DFT results

DFT-LDA run on copper silicide Cu₃Si, (100)-oriented film, ~7 Å thick, outermost Cu replaced by Au finished: electron work function = 5.2 eV
TPSS run on hexagonal MoSeTe (space group P6₃mc, No. 186), 2D form, 4 ML (remark: doubtful) finished: electron work function = 5.5 eV
DFT (PBE) run on manganese phosphide MnP, (001)-oriented film, thickness ≈ 9 Å (remark: doubtful: a missing or small moment may come from starting with too little spin, or none) finished: electron work function = 5.3 eV
PBE+D3(BJ) run on trigonal Ga₂CO (space group P3m1, No. 156), (11-20) facet, 6.7 Å thick (remark: doubtful) finished: electron work function = 5.1 eV
r2SCAN meta-GGA run on 2H-TaS2 (space group P63/mmc), sheet, 4 layers finished: electron work function = 6.1 eV [lab value: TaS2 (P63/mmc): work function = 5.6 eV]
DFT (PBEsol) run on orthorhombic TaWGeSi₃ (space group Amm2, No. 38), (010) facet, 9.2 Å thick finished: electron work function = 4.4 eV
DFT (PBEsol) run on trigonal tantalum molybdenum nitride TaMoN₂ (space group P-3m1, No. 164), (10-10) facet, 5.0 Å thick finished: electron work function = 4.7 eV
DFT (PBEsol) run on monoclinic titanium cobalt platinum silicide Ti₂CoPtSi₂ (space group P2₁/m, No. 11), (010) facet, 7.4 Å thick finished: electron work function = 4.6 eV
vdW-DF-cx run on rhombohedral LiCrSSe (space group R3m, No. 160), (11-20) facet, 7.2 Å thick finished: electron work function = 4.5 eV
DFT (PBE) run on hexagonal tantalum niobium nitride TaNbN₂ (space group P-6m2, No. 187), (11-20) facet, 8.9 Å thick finished: electron work function = 4.0 eV
DFT (PBEsol) run on Pt, (111) facet, 11.4 Å thick finished: electron work function = 5.8 eV [lab value: work function = 5.91 eV (single crystal, (111) face, from a critical review of measurements)]
r2SCAN+rVV10 run on orthorhombic Ni₅CuAl₆ intermetallic (space group Cmmm, No. 65), (010) facet, 6.1 Å thick finished: electron work function = 4.8 eV
DFT-LDA run on orthorhombic Ta₂NbCN₂ (space group Amm2, No. 38), (010) facet, 18.5 Å thick finished: electron work function = 4.5 eV
DFT (PBE) run on tetragonal IrCo₂Pt intermetallic (space group I-4m2, No. 119), (100) facet, 3.7 Å thick finished: electron work function = 4.7 eV
optB86b-vdW run on L12 TiZn₃ (space group Pm-3m, No. 221), (111) facet, 6.7 Å thick finished: electron work function = 4.1 eV
DFT (PBEsol) run on orthorhombic magnesium iron fluoride MgFeF₄ (space group Cmmm, No. 65), (010) facet, 10.2 Å thick finished: electron work function = 4.4 eV